At the r2SCAN+rVV10 level, MgV8O20 (magnesium vanadium oxide) [Pm, no. 6] (remark: the magnetic order is undecided) shows a largest site-resolved magnetic moment of 0.40 μ_B, a μ_0M_s of 0.07 T and a ferromagnetic stabilization energy relative to the lowest competing magnetic order of 0.0 meV per magnetic atom.
According to r2SCAN+U, CoSb2O6 [P-31m, no. 162] has a largest site-resolved magnetic moment of 2.69 μ_B, a μ_0M_s of 0.00 T and a ferromagnetic stabilization energy relative to the lowest competing magnetic order of -5 meV per magnetic atom. In the lab, CoSb2O6 (P42/mnm) shows an ordered moment of 3.3 μB (for Co, give or take 0.2, extrapolated to 0 K, by neutron diffraction).
According to r2SCAN+U, CuNiV4O12 (copper nickel vanadium oxide) [P-1, no. 2] has a largest site-resolved magnetic moment of 1.68 μ_B, a μ_0M_s of 0.00 T and a ferromagnetic stabilization energy relative to the lowest competing magnetic order of -2 meV per magnetic atom.
According to r2SCANh, SnMoO2 (tin molybdenum oxide) [C2/m, no. 12] has a largest site-resolved magnetic moment of 1.62 μ_B, a μ_0M_s of 0.00 T and a ferromagnetic stabilization energy relative to the lowest competing magnetic order of -130 meV per magnetic atom.
At the r2SCAN meta-GGA level, Ruddlesden-Popper Fe3Sr4O10 (remark: the magnetic order is undecided) shows a largest site-resolved magnetic moment of 3.28 μ_B, a μ_0M_s of 0.67 T, an absolute spin polarisation at the Fermi level of 41 % and a ferromagnetic stabilization energy relative to the lowest competing magnetic order of 1 meV per magnetic atom.
According to r2SCAN+U, Na2Mn3O7 [P-1] (remark: the magnetic order is undecided) has a largest site-resolved magnetic moment of 2.60 μ_B, a μ_0M_s of 0.76 T and a ferromagnetic stabilization energy relative to the lowest competing magnetic order of 0.0 meV per magnetic atom.
At the r2SCAN meta-GGA level, NpIr2 intermetallic [Fd-3m, no. 227] shows a largest site-resolved magnetic moment of 3.59 μ_B, a μ_0M_s of 0.77 T, an absolute spin polarisation at the Fermi level of 47 % and a ferromagnetic stabilization energy relative to the lowest competing magnetic order of 18 meV per magnetic atom. Experiment gives it an ordered moment of 0.6 μB (cubic Laves phase (MgCu2 type), for Np, neutron diffraction or Mössbauer).
At the r2SCAN meta-GGA level, Yb2FeS4 (ytterbium iron sulfide) [Fd-3m, no. 227] shows a largest site-resolved magnetic moment of 3.68 μ_B, a μ_0M_s of 0.44 T, an absolute spin polarisation at the Fermi level of 100 % and a ferromagnetic stabilization energy relative to the lowest competing magnetic order of 6 meV per magnetic atom.
At the r2SCAN+U level, SrNi2V2O8 (strontium nickel vanadium oxide) [I4_1cd, no. 110] shows a largest site-resolved magnetic moment of 1.68 μ_B, a μ_0M_s of 0.00 T and a ferromagnetic stabilization energy relative to the lowest competing magnetic order of -15 meV per magnetic atom.
At the r2SCAN+rVV10 level, TlPdF6 [P-1] shows a largest site-resolved magnetic moment of 0.60 μ_B, a μ_0M_s of 0.00 T and a ferromagnetic stabilization energy relative to the lowest competing magnetic order of -3 meV per magnetic atom.
According to OFR2, Heusler MnCo2Ge has a largest site-resolved magnetic moment of 2.97 μ_B, a μ_0M_s of 1.29 T, an absolute spin polarisation at the Fermi level of 100 % and a ferromagnetic stabilization energy relative to the lowest competing magnetic order of 168 meV per magnetic atom. When it is measured, the ordered moment is 3.25 μB (for Mn, XMCD) and the saturation magnetisation is 1.259 T (L21).
According to r2SCAN meta-GGA, Li3RuO4 [P2/c] has a largest site-resolved magnetic moment of 1.44 μ_B, a μ_0M_s of 0.00 T and a ferromagnetic stabilization energy relative to the lowest competing magnetic order of -28 meV per magnetic atom.
According to r2SCAN meta-GGA, Sc5MoN6 (scandium molybdenum nitride) [C2/m, no. 12] has a largest site-resolved magnetic moment of 1.12 μ_B and a ferromagnetic stabilization energy relative to the lowest competing magnetic order of -128 meV per magnetic atom.
According to r2SCAN meta-GGA, Ti2TaTl [Fm-3m] has a largest site-resolved magnetic moment of 0.71 μ_B, a μ_0M_s of 0.00 T, an absolute spin polarisation at the Fermi level of 0.00 % and a ferromagnetic stabilization energy relative to the lowest competing magnetic order of -15 meV per magnetic atom.
According to r2SCAN meta-GGA, ZnMn2Se4 (zinc manganese selenide) [Fd-3m, no. 227] has a largest site-resolved magnetic moment of 3.97 μ_B, a μ_0M_s of 0.62 T, an absolute spin polarisation at the Fermi level of 100 % and a ferromagnetic stabilization energy relative to the lowest competing magnetic order of 65 meV per magnetic atom.
At the r2SCAN meta-GGA level, MnFeB [C2/m] shows a largest site-resolved magnetic moment of 2.55 μ_B, a μ_0M_s of 0.00 T, an absolute spin polarisation at the Fermi level of 0.00 % and a ferromagnetic stabilization energy relative to the lowest competing magnetic order of -5 meV per magnetic atom.
At the r2SCAN meta-GGA level, Cr3AlC2 (chromium aluminum carbide) [P-6m2, no. 187] shows a largest site-resolved magnetic moment of 1.85 μ_B, a μ_0M_s of 1.01 T, an absolute spin polarisation at the Fermi level of 66 % and a ferromagnetic stabilization energy relative to the lowest competing magnetic order of 16 meV per magnetic atom.
At the r2SCAN meta-GGA level, ZrVAs (zirconium vanadium arsenide) [I4/mmm, no. 139] shows a largest site-resolved magnetic moment of 1.15 μ_B, a μ_0M_s of 0.00 T, an absolute spin polarisation at the Fermi level of 0.00 % and a ferromagnetic stabilization energy relative to the lowest competing magnetic order of -34 meV per magnetic atom.
At the r2SCAN+U level, ZnCoF6 (zinc cobalt fluoride) [R-3, no. 148] shows a largest site-resolved magnetic moment of 0.93 μ_B, a μ_0M_s of 0.00 T and a ferromagnetic stabilization energy relative to the lowest competing magnetic order of -1 meV per magnetic atom.
According to r2SCAN meta-GGA, Ca3CrSe5 (calcium chromium selenide) [P6_3/mcm, no. 193] has a largest site-resolved magnetic moment of 2.83 μ_B, a μ_0M_s of 0.00 T, an absolute spin polarisation at the Fermi level of 0.00 % and a ferromagnetic stabilization energy relative to the lowest competing magnetic order of -37 meV per magnetic atom.
At the r2SCAN+U level, BaSrCu2O4 (barium strontium copper oxide) [P4/mmm, no. 123] shows a largest site-resolved magnetic moment of 0.53 μ_B, a μ_0M_s of 0.00 T and a ferromagnetic stabilization energy relative to the lowest competing magnetic order of -115 meV per magnetic atom.
At the r2SCAN+rVV10 level, rock-salt MnO shows a largest site-resolved magnetic moment of 4.16 μ_B, a μ_0M_s of 0.00 T and a ferromagnetic stabilization energy relative to the lowest competing magnetic order of -123 meV per magnetic atom. Experimentally, MnO (Fm-3m) has an ordered moment of 4.58 μB (for Mn).
According to r2SCAN+U, Ca2CuP2O8 [P-1, no. 2] has a largest site-resolved magnetic moment of 0.72 μ_B, a μ_0M_s of 0.00 T and a ferromagnetic stabilization energy relative to the lowest competing magnetic order of -10 meV per magnetic atom.
According to r2SCAN meta-GGA, Sc3Co2Ge3 (scandium cobalt germanide) [Cmcm, no. 63] has a largest site-resolved magnetic moment of 1.08 μ_B, a μ_0M_s of 0.00 T, an absolute spin polarisation at the Fermi level of 0.00 % and a ferromagnetic stabilization energy relative to the lowest competing magnetic order of -7 meV per magnetic atom.
At the r2SCAN+U level, Mn2(PO4)F [C2/c] shows a largest site-resolved magnetic moment of 4.25 μ_B, a μ_0M_s of 0.00 T and a ferromagnetic stabilization energy relative to the lowest competing magnetic order of -9 meV per magnetic atom.
At the r2SCAN meta-GGA level, Zr5Cu6 intermetallic [Cmmm, no. 65] (remark: the magnetic order is undecided) shows a largest site-resolved magnetic moment of 0.13 μ_B, a μ_0M_s of 0.03 T, an absolute spin polarisation at the Fermi level of 9 % and a ferromagnetic stabilization energy relative to the lowest competing magnetic order of 1 meV per magnetic atom.
At the r2SCAN meta-GGA level, Mn2CrO6 (manganese chromium oxide) [P-31m, no. 162] (remark: the magnetic order is undecided) shows a largest site-resolved magnetic moment of 2.34 μ_B and a μ_0M_s of 0.00 T.
At the r2SCAN+rVV10 level, GdSnTe (gadolinium tin telluride) [P4/nmm, no. 129] (remark: the magnetic order is undecided) shows a largest site-resolved magnetic moment of 7.09 μ_B, a μ_0M_s of 0.00 T, an absolute spin polarisation at the Fermi level of 0.00 % and a ferromagnetic stabilization energy relative to the lowest competing magnetic order of -2 meV per magnetic atom.
According to r2SCAN meta-GGA, Ta2Ni3Ru3 intermetallic [Pmmm, no. 47] (remark: the magnetic order is undecided) has a largest site-resolved magnetic moment of 0.18 μ_B, a μ_0M_s of 0.05 T, an absolute spin polarisation at the Fermi level of 1 % and a ferromagnetic stabilization energy relative to the lowest competing magnetic order of 1 meV per magnetic atom.
At the r2SCAN+rVV10 level, graţianite (MnBi2S4) shows a largest site-resolved magnetic moment of 4.33 μ_B, a μ_0M_s of 0.00 T and a ferromagnetic stabilization energy relative to the lowest competing magnetic order of -16 meV per magnetic atom.
According to r2SCAN meta-GGA, FeTa3S6 (iron tantalum sulfide) [P6_322, no. 182] has a largest site-resolved magnetic moment of 3.22 μ_B, a μ_0M_s of 0.00 T, an absolute spin polarisation at the Fermi level of 0.00 % and a ferromagnetic stabilization energy relative to the lowest competing magnetic order of -155 meV per magnetic atom.
According to r2SCAN meta-GGA, Fe14CoGe (iron cobalt germanide) [Cmmm, no. 65] has a largest site-resolved magnetic moment of 2.82 μ_B, a μ_0M_s of 2.39 T, an absolute spin polarisation at the Fermi level of 39 % and a ferromagnetic stabilization energy relative to the lowest competing magnetic order of 98 meV per magnetic atom.